First-principles data

ωB97X predicts that ilmenite-type MnNiO3 in R-3 (-3% biaxial strain in the (0001) plane) has a theoretical band gap of 8.41 eV. In experiments on MnNiO3 (rhombohedral, R-3), the band gap is 2.2 eV (nanostructure, UV-visible absorption).
SCAN gives RhBiS in P213 a theoretical band gap of 0.66 eV.
r²SCAN gives SnSSe in No. 109 (uniaxial [110] strain of +0.5%) a theoretical band gap of 0.97 eV. Measurements on SnSSe (alloy, P-3m1) find a band gap of 1.59 eV (nanostructure, diffuse reflectance).
r²SCAN predicts that rhombohedral LaCuO3 has a theoretical band gap of 0.00 eV.